{"formula": "LaOSe", "sg": "Cmce", "xc": "r2SCAN meta-GGA", "E_f [eV atom⁻¹]": -2.84}
{"formula": "CaLaMg2Si2", "sg": "P4mm", "xc": "r2SCAN meta-GGA", "V/N [Å^3/atom]": 23.8}
{"formula": "rooseveltite (BiAsO4)", "expt.": "volume 13.35 Å³/atom (diffraction)", "xc": "r2SCAN meta-GGA", "V/N [Å^3/atom]": 13.5}
{"formula": "Th3N2S2F2", "sg": "I4mm", "xc": "vdW-DF3-opt2", "E_f [eV atom⁻¹]": -2.68}
{"formula": "InAs: the InAs(110) surface with 1 O and 2 S added, structure cac899", "xc": "r2SCAN meta-GGA", "net change in energy since the start [eV]": -0.10}
{"formula": "Br|Si2|H at −1.5% strain with 20×10¹² holes per cm²", "xc": "LDA (charged gate)", "electric-field-induced band gap shift [meV]": 25}
{"formula": "CsMgCl3", "sg": "P6_3/mmc", "expt.": "band gap 8.5 eV", "xc": "DD-r2SCANH with spin-orbit coupling", "calculated band gap [eV]": 8.87}
{"formula": "Nb-doped WS2 (10^20.38 cm⁻³) grown at 1100 °C with an anion share of 0.75", "xc": "HSE06 defect energies with mass action", "log₁₀(p/cm⁻³)": 20.38, "solute supersaturation Δμ [eV]": -0.169}
{"formula": "Y3Nb2Si3", "sg": "P6_3/mcm", "xc": "r2SCAN meta-GGA", "remark": "the magnetic order is undecided", "magnetic moment [Bohr magnetons per atom]": 0.04}
{"formula": "NaLuO2", "sg": "C2/m", "xc": "r2SCAN meta-GGA", "hydrogenic donor binding energy [meV]": 30.96, "aB* of a hydrogen-like donor [Å]": 14.6, "static relative permittivity εr screening a point charge": 15.8}
{"formula": "La2PdAu", "sg": "P21/m", "case": "(210) surface", "xc": "RPBE", "RPBE activation energy for N2* dissociation [eV]": 0.76, "Ea(N2(g) dissociative adsorption, RPBE) [eV]": 0.58, "RPBE energy of N2 fragments coadsorbed on neighboring sites [eV]": -1.34, "DFT-RPBE adsorption energy Ead of molecularly adsorbed N2 [eV]": -0.51}
{"formula": "WCoP", "sg": "Pnma", "case": "compare: mixture", "xc": "DFT-LDA", "calculated Kohn–Sham gap in the local-density approximation (LDA) [eV]": 0.00}